Relaxed structures from a DFT study of Fe on Ba's site in BaTiO3 (P4mm)

They can include metastable forms and reference structures, such as a clean host or a free molecule. Learned potentials proposed many of the starting structures, and made any amorphous part.

A periodic cell (Ba11FeO36Ti12, charge -2), relaxed in HSE06 with forces of up to 0.19 eV/Å left:
60
Lattice="-3.972 -7.944 -4.1134 3.972 -7.944 4.1134 -7.944 3.972 4.1134" pbc="T T T"
Ti -5.946 -6.004 -2.181
O -7.909 -5.965 -1.969
O -1.948 -3.926 -1.969
O -1.996 -11.875 -1.946
O -3.974 -9.95 -1.939
O -5.967 -7.944 -1.944
O -1.939 -7.933 -1.94
O -3.948 -5.92 -1.939
Ba -0.006 -11.904 0.036
Ba -3.987 -7.975 -0.007
Ba -7.945 -3.999 0.008
Ba -3.965 -3.977 -0.022
O -1.965 -5.982 0.149
O -5.966 -1.964 0.133
O -1.994 -2.012 0.146
O -2.033 -13.851 0.167
O -5.988 -9.961 0.209
O -1.977 -9.919 0.187
O -9.873 -6.018 0.168
O -5.966 -5.98 0.158
Ti -9.958 -5.977 1.931
Ti -1.945 -5.98 1.943
Ti -9.992 -2.086 1.926
Ti -5.984 -1.992 1.939
Ti -1.909 -1.926 1.901
Ti -6.074 -10.049 2.041
Ti -2.046 -9.948 1.989
Ti -5.984 -6.039 1.956
O -3.924 -9.943 2.147
O -3.968 -5.986 2.093
O -0.009 -5.988 2.138
O -7.933 -5.948 2.149
O -1.949 -3.986 2.09
O -5.974 -3.934 2.094
O -7.918 -1.976 2.141
O -3.979 -1.951 2.083
O -5.979 0.018 2.141
O -1.949 -11.903 2.155
O 0.054 -9.898 2.152
O -5.973 -7.904 2.151
O -1.976 -7.937 2.155
O 2.055 -7.93 2.234
O -5.908 -11.95 2.267
O -7.968 -9.851 2.284
Ba -3.958 -3.966 3.808
Ba -3.988 -7.937 4.095
Ba 0.016 -7.941 4.119
Ba -7.922 -3.984 4.097
Ba -0.016 -3.974 4.099
Ba -7.932 -0.001 4.105
Ba -3.978 -0.036 4.084
O -5.906 -9.891 4.273
O -5.927 -5.925 4.293
O -1.995 -5.934 4.302
O -5.921 -2.002 4.318
Ti -5.955 -5.974 6.123
Ti -2.023 -5.943 6.122
Ti -5.895 -2.05 6.145
O -3.948 -5.877 6.333
Fe -3.894 -3.86 6.447

A periodic cell (Ba11FeO36Ti12, charge -2, net moment 2 μB), relaxed in HSE06 with forces of up to 0.13 eV/Å left:
60
Lattice="-3.972 -7.944 -4.1134 3.972 -7.944 4.1134 -7.944 3.972 4.1134" pbc="T T T"
Ti -5.938 -5.989 -2.191
O -1.986 -11.82 -1.968
O -3.973 -9.924 -1.959
O -5.975 -7.924 -1.961
O -7.923 -5.961 -1.979
O -3.945 -5.926 -1.98
O -1.961 -3.946 -1.983
O -1.943 -7.898 -1.95
Ba -3.975 -7.947 -0.039
Ba -7.946 -3.999 -0.009
Ba -3.971 -3.978 -0.005
O -2.04 -13.864 0.14
O -9.883 -5.993 0.148
O -5.949 -5.959 0.148
O -1.989 -5.96 0.136
O -5.942 -1.973 0.145
O -5.939 -9.931 0.156
O -1.974 -9.917 0.164
O -1.996 -2.013 0.153
Ti -9.954 -5.978 1.925
Ti -1.958 -5.967 1.945
Ti -9.987 -2.073 1.92
Ti -1.926 -1.944 1.931
Ti -5.932 -9.932 2.019
Ti -2.028 -9.939 1.974
Ti -5.967 -6.006 1.959
Ti -5.974 -2.015 1.974
O -1.949 -11.928 2.13
O -3.877 -9.944 2.149
O 0.047 -9.927 2.135
O -5.959 -7.862 2.147
O -1.985 -7.938 2.135
O -0.084 -5.956 2.136
O -7.925 -5.909 2.135
O -3.976 -5.94 2.135
O -1.985 -3.954 2.123
O -5.944 -3.928 2.123
O -7.912 -1.972 2.12
O -3.971 -1.952 2.119
O -5.956 0.022 2.142
O -5.996 -11.995 2.222
O 2.062 -8.019 2.221
O -7.942 -10.015 2.256
Ba -3.954 -3.945 3.955
Ba -7.959 -7.964 4.084
Ba 0.025 -7.964 4.089
Ba -3.961 -7.934 4.109
Ba -7.933 -3.972 4.088
Ba -0.025 -3.957 4.083
Ba -7.951 0.006 4.081
Ba -3.962 -0.044 4.103
O -5.898 -9.899 4.245
O -5.958 -1.991 4.242
O -1.984 -5.958 4.291
O -5.943 -5.944 4.269
Ti -6.011 -6.012 6.085
Ti -1.948 -6.001 6.098
Ti -5.979 -1.981 6.111
O -3.939 -5.921 6.316
Fe -3.961 -3.97 6.994

A periodic cell (Ba11FeO36Ti12, charge -2, net moment 2 μB), relaxed in HSE06:
60
Lattice="-3.972 -7.944 -4.1134 3.972 -7.944 4.1134 -7.944 3.972 4.1134" pbc="T T T"
Ti -5.923 -5.982 -2.167
O -1.955 -11.941 -1.968
O -3.936 -9.981 -1.953
O -1.932 -7.95 -1.983
O -8.037 -5.951 -1.965
O -3.863 -5.925 -1.963
O -1.943 -3.933 -2.003
O -5.976 -8.027 -1.948
Ba -0.034 -11.951 -0.015
Ba -3.974 -7.954 -0.046
Ba -7.979 -3.976 -0.04
Ba -3.97 -3.965 -0.025
Ba -0.023 -3.948 -0.021
O -2.064 -13.839 0.12
O -5.961 -9.949 0.139
O -1.963 -9.91 0.133
O -5.97 -5.958 0.108
O -1.958 -5.967 0.127
O -5.956 -1.954 0.128
O -9.889 -6.024 0.174
O -2.03 -2.046 0.167
Ti -6.025 -6.001 1.931
Ti -2.004 -5.967 1.929
Ti -9.995 -5.9 1.931
Ti -9.988 -2.045 1.904
Ti -5.99 -1.999 1.931
Ti -1.949 -1.904 1.942
Ti -2.028 -9.953 1.957
Ti -5.962 -9.924 2.019
Ti 1.943 -5.904 2.026
O -1.939 -11.822 2.143
O -3.891 -9.912 2.115
O 0.064 -9.892 2.125
O -5.982 -7.85 2.121
O -1.953 -7.906 2.137
O -3.949 -5.957 2.081
O 0.023 -5.98 2.137
O -7.919 -5.935 2.123
O -1.954 -4.024 2.128
O -5.964 -3.94 2.093
O -7.913 -1.989 2.124
O -4.004 -1.979 2.115
O -6.004 0.005 2.146
O 2.062 -7.96 2.237
Ba -3.96 -3.956 3.868
Ba -3.965 -7.926 4.076
Ba 0.051 -7.945 4.096
Ba -7.934 -3.967 4.091
Ba -0.023 -3.971 4.099
Ba -3.987 -0.044 4.091
O -5.889 -9.868 4.227
O -2.013 -5.958 4.291
O -5.929 -5.927 4.267
O -5.949 -2.004 4.311
Ti -6.003 -6.008 6.085
Ti -1.938 -5.996 6.101
O -3.998 -5.879 6.359
O -2.127 -4.037 6.363
O -4.033 -2.113 6.365
Fe -4.013 -4.003 6.769

A periodic cell (Ba11FeO36Ti12, charge -2, net moment 4 μB), relaxed in HSE06:
60
Lattice="-3.972 -7.944 -4.1134 3.972 -7.944 4.1134 -7.944 3.972 4.1134" pbc="T T T"
Ti -5.925 -5.982 -2.17
O -1.973 -11.929 -1.98
O -1.94 -7.95 -1.978
O -3.867 -5.929 -1.965
O -1.949 -3.943 -2.013
O -3.94 -9.975 -1.949
O -5.977 -8.03 -1.945
Ba -0.036 -11.94 -0.03
Ba -3.984 -7.955 -0.039
Ba -7.967 -3.979 -0.04
Ba -3.972 -3.964 -0.021
O -2.035 -13.863 0.107
O -5.967 -9.955 0.144
O -1.968 -9.91 0.133
O -5.961 -5.954 0.11
O -1.965 -5.965 0.127
O -5.948 -1.963 0.132
O -9.912 -6.002 0.161
O -2.014 -2.03 0.153
Ti -6.02 -5.997 1.936
Ti -2.013 -5.962 1.935
Ti -10.005 -5.899 1.927
Ti -9.999 -2.044 1.906
Ti -5.99 -2.006 1.939
Ti -1.964 -1.913 1.942
Ti -2.028 -9.953 1.956
Ti -5.962 -9.924 2.011
Ti 1.935 -5.897 2.006
O -1.946 -11.829 2.13
O -3.891 -9.9 2.123
O 0.06 -9.899 2.122
O -5.964 -7.852 2.124
O -1.951 -7.906 2.132
O 0.022 -5.974 2.13
O -7.922 -5.939 2.109
O -3.946 -5.948 2.093
O -1.962 -4.022 2.129
O -5.954 -3.946 2.106
O -7.91 -1.994 2.112
O -3.991 -1.996 2.119
O -5.995 0 2.142
O -4.052 1.979 2.142
O -6.041 -11.987 2.23
O -8.014 -9.996 2.216
O 2.05 -7.96 2.2
Ba -3.968 -3.964 3.953
Ba -3.963 -7.927 4.084
Ba 0.048 -7.944 4.084
Ba -7.936 -3.967 4.091
Ba -0.025 -3.976 4.098
Ba -7.971 0.023 4.079
Ba -3.985 -0.039 4.09
O -5.915 -9.894 4.22
O -5.944 -5.94 4.25
O -2.002 -5.966 4.278
O -5.959 -1.991 4.29
Ti -6.003 -6.01 6.068
Ti -1.931 -6.002 6.088
O -3.996 -5.895 6.321
Fe -3.981 -3.969 7.005

A periodic cell (Ba11FeO36Ti12, charge +2, net moment 4 μB), relaxed in DD-RSH-CAM with forces of up to 0.15 eV/Å left:
60
Lattice="-3.972 -7.944 -4.1134 3.972 -7.944 4.1134 -7.944 3.972 4.1134" pbc="T T T"
Ti -5.855 -6.041 -2.22
O -1.952 -11.956 -1.983
O -3.952 -9.958 -1.991
O -5.982 -7.927 -1.989
O -1.948 -7.947 -2.001
O -7.989 -5.926 -1.982
O -3.961 -5.919 -1.997
O -1.947 -3.922 -2.002
Ba -3.978 -7.942 -0.077
Ba -7.946 -3.99 -0.028
Ba -3.993 -3.995 -0.03
Ba -0.032 -3.971 -0.027
O -9.898 -6.006 0.144
O -1.986 -5.977 0.137
O -5.969 -1.969 0.148
O -2.02 -2.015 0.11
O -2.024 -13.862 0.152
O -1.998 -9.92 0.175
O -5.966 -5.979 0.165
O -5.984 -9.952 0.258
Ti -1.994 -9.968 1.946
Ti -2.055 -6.004 1.911
Ti -10.022 -5.887 1.884
Ti -6.04 -5.942 1.934
Ti -9.957 -2.074 1.89
Ti -5.996 -2.013 1.917
Ti -1.967 -1.965 1.851
Ti 1.888 -10.039 1.978
Ti -5.86 -9.824 2.017
Ti 1.875 -5.85 1.985
O -1.96 -11.858 2.123
O -4 -9.956 2.14
O 0.033 -9.886 2.108
O -5.994 -7.976 2.147
O -1.989 -7.926 2.129
O -7.9 -5.954 2.12
O -3.942 -5.967 2.097
O 0.049 -5.998 2.121
O -5.953 -3.969 2.081
O -1.964 -3.963 2.089
O -7.924 -1.992 2.115
O -3.969 -1.964 2.089
O -6.001 0.034 2.126
O -6.171 -11.918 2.318
O -7.936 -10.144 2.317
O 2.208 -7.938 2.304
Ba -3.951 -3.952 3.838
Ba -7.971 -7.957 4.083
Ba 0.014 -7.952 4.089
Ba -3.952 -7.911 4.087
Ba -7.954 -3.974 4.063
Ba -0.027 -3.962 4.077
Ba -3.966 -0.028 4.075
O -5.906 -9.889 4.262
O -5.921 -5.916 4.316
O -2.012 -5.918 4.34
O -5.923 -2.019 4.323
Ti -1.869 -6.057 6.112
O -3.979 -5.738 6.414
Fe -3.974 -3.972 6.851

A periodic cell (Ba11FeO36Ti12, net moment 4 μB), relaxed in DD-RSH-CAM with forces of up to 0.12 eV/Å left:
60
Lattice="-3.972 -7.944 -4.1134 3.972 -7.944 4.1134 -7.944 3.972 4.1134" pbc="T T T"
Ti -5.905 -6.022 -2.205
O -1.973 -11.942 -1.99
O -3.957 -9.956 -1.966
O -5.981 -7.932 -1.965
O -1.952 -7.945 -1.968
O -7.964 -5.951 -1.989
O -3.963 -5.927 -1.968
O -1.971 -3.941 -1.999
Ba -3.98 -7.943 -0.046
Ba -7.971 -3.986 -0.047
Ba -3.985 -3.976 -0.026
O -2.002 -2.003 0.139
O -2.009 -13.877 0.16
O -5.954 -9.926 0.206
O -1.992 -9.925 0.177
O -9.911 -5.982 0.155
O -5.96 -5.968 0.177
O -1.985 -5.966 0.159
O -5.96 -1.979 0.154
Ti -2.032 -5.975 1.936
Ti -10.018 -5.904 1.904
Ti -9.987 -2.052 1.908
Ti -5.995 -2.001 1.936
Ti -1.974 -1.955 1.889
Ti -2.006 -9.957 1.952
Ti -5.935 -9.891 1.978
Ti -6.023 -5.957 1.952
O -1.973 -11.887 2.13
O -3.977 -9.937 2.137
O 0.027 -9.912 2.117
O -5.965 -7.958 2.142
O -1.98 -7.936 2.132
O -7.909 -5.953 2.122
O -3.942 -5.96 2.121
O 0.038 -5.974 2.118
O -5.948 -3.967 2.113
O -1.965 -3.974 2.113
O -7.915 -1.99 2.113
O -3.954 -1.973 2.108
O -5.969 0.019 2.122
O -6.018 -11.915 2.205
O -7.925 -9.997 2.203
O 2.063 -7.939 2.197
Ba -3.961 -3.955 3.967
Ba -7.969 -7.967 4.071
Ba -3.968 -7.929 4.09
Ba 0.027 -7.948 4.065
Ba -7.951 -3.97 4.082
Ba -0.011 -3.971 4.082
Ba -7.967 0.02 4.061
Ba -3.983 -0.013 4.08
O -5.93 -9.907 4.273
O -5.948 -5.946 4.277
O -1.98 -5.948 4.291
O -5.947 -1.991 4.278
Ti -6.006 -6.014 6.065
Ti -1.933 -6.006 6.074
Ti -6.022 -1.936 6.066
O -3.963 -5.892 6.302
Fe -3.976 -3.98 7.04

A periodic cell (Ba11FeO36Ti12, charge -2), relaxed in DD-RSH-CAM with forces of up to 0.16 eV/Å left:
60
Lattice="-3.972 -7.944 -4.1134 3.972 -7.944 4.1134 -7.944 3.972 4.1134" pbc="T T T"
Ti -5.907 -5.976 -2.169
O -1.962 -11.938 -1.979
O -3.95 -9.965 -1.954
O -5.969 -7.95 -1.963
O -1.942 -7.936 -1.974
O -7.981 -5.954 -1.973
O -3.925 -5.935 -1.952
O -1.943 -3.916 -1.997
Ba -3.959 -7.955 -0.073
Ba -0.016 -11.953 -0.005
Ba -7.969 -3.995 -0.02
Ba -3.952 -3.986 -0.026
O -1.975 -5.968 0.149
O -5.96 -1.973 0.123
O -2.014 -2.011 0.132
O -2.041 -13.848 0.164
O -5.961 -9.936 0.224
O -1.995 -9.93 0.17
O -9.874 -6.017 0.168
O -5.968 -5.974 0.168
Ti -9.948 -5.937 1.94
Ti -9.967 -2.074 1.932
Ti -5.966 -2.008 1.934
Ti -1.921 -1.939 1.903
Ti -5.898 -9.894 2.028
Ti -1.995 -9.936 1.99
Ti -5.965 -5.979 1.971
Ti -1.992 -5.983 1.954
Ti 1.937 -5.917 2.005
O -1.965 -11.923 2.145
O 0.055 -9.902 2.128
O -5.981 -7.951 2.146
O -1.98 -7.931 2.126
O -3.987 -5.967 2.125
O 0.038 -5.982 2.137
O -1.96 -3.964 2.111
O -5.967 -3.948 2.091
O -7.913 -1.98 2.139
O -4.003 -1.96 2.117
O -5.988 0.03 2.115
O -6.045 -11.917 2.234
O -3.998 -9.95 2.15
O 2.088 -7.931 2.217
O -7.94 -5.961 2.165
O -7.947 -10.025 2.256
Ba -3.949 -3.949 3.894
Ba -3.957 -7.93 4.109
Ba 0.063 -7.944 4.105
Ba -7.941 -3.98 4.087
Ba 0.003 -3.961 4.095
Ba -7.952 0.024 4.085
Ba -3.957 -0.024 4.089
O -5.898 -9.879 4.272
O -5.935 -5.93 4.275
O -1.984 -5.936 4.295
O -5.944 -1.989 4.307
Ti -6.004 -6.015 6.102
Ti -1.923 -6.006 6.107
O -3.96 -5.854 6.342
Fe -3.97 -3.97 6.818

A periodic cell (Ba11FeO36Ti12, charge -2, net moment 4 μB), relaxed in DD-RSH-CAM with forces of up to 0.16 eV/Å left:
60
Lattice="-3.972 -7.944 -4.1134 3.972 -7.944 4.1134 -7.944 3.972 4.1134" pbc="T T T"
Ti -5.877 -5.992 -2.201
O -1.931 -11.949 -1.978
O -1.913 -7.929 -1.962
O -8.001 -5.945 -1.993
O -3.914 -5.934 -1.963
O -1.934 -3.947 -1.998
O -3.858 -9.963 -1.941
O -5.988 -7.841 -1.919
Ba -3.957 -7.94 -0.055
Ba -3.955 -11.915 -0.014
Ba -7.968 -4.006 -0.043
Ba -3.962 -3.992 -0.021
O -1.996 -13.884 0.134
O -1.964 -9.927 0.121
O -1.975 -5.962 0.145
O -5.978 -1.984 0.109
O -1.99 -2.01 0.079
O -5.978 -9.931 0.157
O -9.874 -5.992 0.181
O -5.955 -5.966 0.199
Ti -2.005 -5.967 1.947
Ti -9.949 -2.067 1.918
Ti -5.964 -2.008 1.927
Ti -1.953 -1.949 1.931
Ti 1.946 -9.999 2.02
Ti -5.914 -9.898 1.968
Ti -1.979 -9.939 1.998
Ti -5.995 -5.967 1.977
Ti -9.993 -5.92 1.971
O -4.077 -9.949 2.124
O 0.107 -9.913 2.132
O -5.983 -7.958 2.139
O -3.984 -5.961 2.126
O 0.057 -5.967 2.129
O -1.968 -4.057 2.142
O -5.973 -3.954 2.116
O -7.933 -1.982 2.122
O -4.09 -1.961 2.106
O -6.006 0.028 2.116
O -1.971 -12.021 2.156
O -6.043 -11.905 2.208
O -7.939 -9.999 2.207
O -1.974 -7.853 2.161
O 2.079 -7.916 2.192
O -7.887 -5.956 2.156
Ba -3.971 -3.968 3.973
Ba -7.955 -7.959 4.096
Ba -3.97 -7.926 4.093
Ba 0.066 -7.941 4.088
Ba -7.937 -3.983 4.107
Ba -7.954 0.034 4.093
Ba -3.976 0.005 4.079
O -5.929 -9.911 4.266
O -5.913 -5.947 4.29
O -1.992 -5.941 4.3
O -5.949 -1.983 4.284
Ti -1.937 -6.01 6.09
Ti -5.996 -1.938 6.085
O -3.943 -5.874 6.33
Fe -3.979 -3.971 7.056

A periodic cell (Ba11FeO36Ti12, charge -2, net moment 2 μB), relaxed in DD-RSH-CAM:
60
Lattice="-3.972 -7.944 -4.1134 3.972 -7.944 4.1134 -7.944 3.972 4.1134" pbc="T T T"
Ti -5.925 -5.98 -2.174
O -1.962 -11.93 -1.971
O -3.938 -9.979 -1.955
O -1.933 -7.948 -1.991
O -3.843 -5.924 -1.968
O -1.944 -3.936 -2.006
Ba -3.977 -7.954 -0.051
Ba -0.033 -11.945 -0.025
Ba -7.972 -3.978 -0.05
Ba -3.966 -3.965 -0.024
O -2.062 -13.84 0.1
O -5.963 -9.952 0.138
O -1.959 -9.901 0.14
O -5.967 -5.951 0.11
O -1.957 -5.968 0.142
O -5.954 -1.959 0.14
O -9.897 -6.021 0.176
O -2.025 -2.047 0.17
Ti -6.015 -5.99 1.92
Ti -1.999 -5.97 1.933
Ti -9.987 -5.908 1.924
Ti -9.984 -2.053 1.897
Ti -5.988 -1.994 1.93
Ti -1.943 -1.919 1.946
Ti -5.959 -9.924 2.015
Ti -2.024 -9.949 1.952
Ti 1.94 -5.901 2.037
O -1.936 -11.81 2.134
O -3.877 -9.901 2.117
O 0.06 -9.893 2.128
O -1.951 -7.901 2.137
O -5.974 -7.835 2.122
O 0.012 -5.972 2.134
O -7.925 -5.935 2.109
O -3.953 -5.949 2.086
O -5.963 -3.951 2.098
O -1.96 -4.023 2.131
O -7.907 -1.993 2.117
O -4.006 -1.992 2.118
O -6.004 -0.004 2.141
O -4.077 1.989 2.144
O 2.049 -7.961 2.228
O -2.009 -0.104 2.164
Ba -3.966 -3.954 3.897
Ba -3.965 -7.92 4.07
Ba 0.051 -7.944 4.096
Ba -7.929 -3.964 4.085
Ba -0.021 -3.969 4.093
Ba -7.962 0.022 4.088
Ba -3.984 -0.046 4.082
O -5.892 -9.877 4.228
O -2.015 -5.96 4.3
O -5.94 -5.931 4.281
O -5.959 -1.997 4.326
Ti -6.009 -6.015 6.087
Ti -1.942 -5.997 6.1
O -4.002 -5.89 6.343
O -2.113 -4.051 6.359
O -4.052 -2.097 6.354
Fe -4.011 -4.003 6.844

A periodic cell (Ba11FeO36Ti12, charge -2, net moment 4 μB), relaxed in DD-RSH-CAM:
60
Lattice="-3.972 -7.944 -4.1134 3.972 -7.944 4.1134 -7.944 3.972 4.1134" pbc="T T T"
Ti -5.927 -5.98 -2.17
O -1.972 -11.925 -1.977
O -3.938 -9.974 -1.95
O -1.937 -7.948 -1.986
O -3.847 -5.928 -1.968
O -1.95 -3.943 -2.017
Ba -7.968 -3.979 -0.052
Ba -0.034 -11.938 -0.034
Ba -3.982 -7.955 -0.041
Ba -3.964 -3.962 -0.027
O -2.04 -13.861 0.094
O -5.963 -9.957 0.134
O -1.961 -9.901 0.136
O -1.961 -5.966 0.14
O -5.96 -5.947 0.108
O -5.947 -1.963 0.141
O -9.917 -6.004 0.17
O -2.011 -2.034 0.168
Ti -6.014 -5.987 1.925
Ti -2.005 -5.963 1.936
Ti -9.998 -5.905 1.926
Ti -9.99 -2.049 1.899
Ti -5.987 -2 1.933
Ti -5.96 -9.921 2.008
Ti -2.021 -9.949 1.95
Ti 1.937 -5.898 2.021
Ti -1.956 -1.919 1.952
O -1.94 -11.812 2.124
O -3.874 -9.897 2.119
O 0.062 -9.9 2.123
O -1.95 -7.902 2.133
O -5.965 -7.833 2.118
O 0.015 -5.968 2.134
O -7.921 -5.934 2.1
O -3.95 -5.943 2.088
O -1.965 -4.025 2.131
O -5.954 -3.948 2.102
O -7.908 -1.996 2.107
O -3.998 -2 2.118
O -5.997 -0.005 2.14
O -4.071 1.979 2.141
O 2.042 -7.965 2.204
O -2.009 -0.103 2.17
Ba -3.969 -3.957 3.956
Ba -3.966 -7.924 4.073
Ba 0.051 -7.946 4.086
Ba -7.93 -3.963 4.088
Ba -0.025 -3.971 4.096
Ba -7.971 0.019 4.078
Ba -3.985 -0.044 4.086
O -5.912 -9.896 4.22
O -2.01 -5.968 4.287
O -5.946 -5.937 4.263
O -5.963 -1.991 4.311
Ti -6.004 -6.013 6.067
Ti -1.939 -6.001 6.087
O -4.003 -5.903 6.321
O -2.089 -4.057 6.343
O -4.051 -2.065 6.332
Fe -4.001 -3.985 7.032

A periodic cell (Ba11FeO36Ti12, charge +1, net moment 5 μB), relaxed in HSE06 with forces of up to 0.13 eV/Å left:
60
Lattice="-3.972 -7.944 -4.1134 3.972 -7.944 4.1134 -7.944 3.972 4.1134" pbc="T T T"
Ti -5.874 -6.041 -2.199
O -1.952 -11.948 -1.99
O -3.95 -9.952 -1.97
O -5.973 -7.924 -1.968
O -1.951 -7.943 -1.977
O -7.981 -5.93 -1.986
O -3.959 -5.925 -1.976
O -1.953 -3.928 -2.002
Ba -3.977 -7.945 -0.041
Ba -7.967 -3.987 -0.04
Ba -3.986 -3.982 -0.02
O -1.981 -5.968 0.132
O -5.962 -1.971 0.142
O -1.998 -1.994 0.126
O -2.004 -13.882 0.16
O -5.97 -9.942 0.205
O -1.991 -9.925 0.161
O -9.919 -5.983 0.152
O -5.963 -5.971 0.155
Ti -1.992 -9.973 1.947
Ti -2.05 -5.993 1.923
Ti -10.034 -5.894 1.908
Ti -6.045 -5.942 1.942
Ti -9.972 -2.065 1.915
Ti -6.006 -2.004 1.93
Ti -1.988 -1.969 1.883
Ti -5.9 -9.862 1.984
O -1.965 -11.869 2.131
O -3.996 -9.955 2.133
O 0.032 -9.891 2.112
O -5.986 -7.973 2.139
O -1.984 -7.929 2.13
O -7.902 -5.952 2.122
O -3.938 -5.966 2.108
O 0.05 -5.991 2.118
O -5.949 -3.966 2.098
O -1.958 -3.964 2.105
O -7.915 -1.99 2.115
O -3.951 -1.964 2.099
O -5.991 0.03 2.124
O 2.147 -7.937 2.245
O -6.113 -11.918 2.26
O -7.932 -10.086 2.26
Ba -3.961 -3.958 3.913
Ba -7.971 -7.971 4.077
Ba -3.964 -7.928 4.083
Ba 0.027 -7.948 4.076
Ba -7.953 -3.97 4.085
Ba -0.009 -3.976 4.08
Ba -7.976 0.016 4.076
Ba -3.98 -0.014 4.078
O -5.931 -9.909 4.272
O -5.936 -5.935 4.271
O -1.993 -5.934 4.291
O -5.932 -2 4.275
Ti -6.021 -6.039 6.069
Ti -1.9 -6.025 6.083
Ti -6.039 -1.909 6.072
O -3.976 -5.803 6.353
Fe -3.982 -3.979 7.02

A periodic cell (Ba11FeO36Ti12, charge -2, net moment 4 μB), relaxed in HSE06 with forces of up to 0.16 eV/Å left:
60
Lattice="-3.972 -7.944 -4.1134 3.972 -7.944 4.1134 -7.944 3.972 4.1134" pbc="T T T"
Ti -5.873 -5.991 -2.195
O -1.934 -11.945 -1.979
O -1.915 -7.931 -1.957
O -7.997 -5.946 -1.992
O -3.916 -5.933 -1.954
O -1.937 -3.948 -1.997
O -3.879 -9.958 -1.943
O -5.983 -7.857 -1.918
Ba -3.949 -11.916 -0.007
Ba -0.016 -11.935 -0.016
Ba -3.952 -7.94 -0.047
Ba -7.97 -4.003 -0.039
Ba -3.959 -3.989 -0.015
O -1.997 -13.885 0.13
O -5.972 -9.934 0.143
O -1.968 -9.928 0.125
O -1.975 -5.961 0.141
O -5.972 -1.984 0.102
O -1.993 -2.004 0.091
O -9.878 -5.996 0.17
O -5.956 -5.966 0.184
Ti -9.947 -2.065 1.924
Ti -5.955 -2.009 1.934
Ti -1.955 -1.95 1.937
Ti 1.942 -9.999 2.017
Ti -5.906 -9.898 1.968
Ti -1.98 -9.937 1.997
Ti -5.997 -5.966 1.975
Ti -2.01 -5.965 1.952
Ti -10.003 -5.918 1.968
O -4.061 -9.952 2.121
O 0.091 -9.914 2.131
O -5.984 -7.959 2.137
O -3.982 -5.962 2.126
O 0.055 -5.969 2.135
O -5.971 -3.956 2.115
O -1.966 -4.041 2.142
O -7.933 -1.982 2.124
O -4.072 -1.961 2.107
O -6.006 0.027 2.118
O -1.968 -12.004 2.157
O -6.043 -11.906 2.207
O -7.937 -10.002 2.208
O -1.973 -7.866 2.161
O 2.081 -7.917 2.195
O -7.885 -5.958 2.155
Ba -3.972 -3.969 3.977
Ba -3.97 -7.929 4.095
Ba 0.068 -7.946 4.095
Ba -7.941 -3.98 4.108
Ba -7.964 0.032 4.091
Ba -3.977 0.002 4.087
O -5.927 -9.909 4.261
O -5.919 -5.945 4.277
O -1.99 -5.942 4.287
O -5.949 -1.982 4.275
Ti -1.931 -6.01 6.09
Ti -5.999 -1.935 6.089
O -3.944 -5.871 6.33
Fe -3.978 -3.97 7.042

A periodic cell (Ba11FeO36Ti12, charge +1, net moment 3 μB), relaxed in DD-RSH-CAM with forces of up to 0.14 eV/Å left:
60
Lattice="-3.972 -7.944 -4.1134 3.972 -7.944 4.1134 -7.944 3.972 4.1134" pbc="T T T"
Ti -5.879 -6.03 -2.204
O -1.955 -11.963 -1.976
O -3.953 -9.963 -1.976
O -5.987 -7.927 -1.976
O -1.945 -7.946 -1.981
O -7.991 -5.93 -1.975
O -3.961 -5.917 -1.979
O -1.95 -3.918 -1.991
Ba -3.984 -7.945 -0.063
Ba -0.024 -11.945 -0.026
Ba -7.969 -3.987 -0.029
Ba -3.996 -3.983 -0.036
O -1.982 -5.975 0.142
O -2.031 -2.024 0.133
O -2.038 -13.85 0.174
O -5.976 -9.946 0.238
O -1.995 -9.924 0.179
O -9.884 -6.017 0.166
O -5.97 -5.978 0.168
O -5.968 -1.965 0.15
Ti -6.042 -5.951 1.939
Ti -2.039 -5.993 1.917
Ti -10.022 -5.894 1.901
Ti -9.974 -2.065 1.906
Ti -6.008 -2.002 1.924
Ti -1.971 -1.952 1.868
Ti -1.995 -9.963 1.952
Ti -5.891 -9.854 2.003
Ti 1.9 -5.878 1.974
O -1.967 -11.863 2.136
O -3.999 -9.954 2.138
O 0.034 -9.887 2.113
O -5.988 -7.976 2.145
O -1.987 -7.934 2.128
O -7.898 -5.957 2.133
O -3.938 -5.971 2.098
O 0.05 -5.999 2.12
O -5.951 -3.969 2.087
O -1.963 -3.981 2.096
O -7.911 -1.989 2.126
O -3.962 -1.965 2.097
O -5.993 0.033 2.127
O -6.125 -11.916 2.287
O -7.933 -10.102 2.286
O 2.169 -7.94 2.275
Ba -3.954 -3.955 3.832
Ba -3.959 -7.919 4.089
Ba 0.028 -7.947 4.082
Ba -7.947 -3.973 4.074
Ba -0.02 -3.969 4.078
Ba -7.97 0.022 4.082
Ba -3.974 -0.022 4.08
O -5.896 -9.876 4.283
O -5.926 -5.928 4.3
O -1.999 -5.931 4.322
O -5.927 -2.008 4.305
Ti -6.03 -6.041 6.084
Ti -1.898 -6.034 6.1
O -3.974 -5.781 6.383
Fe -3.97 -3.972 6.734
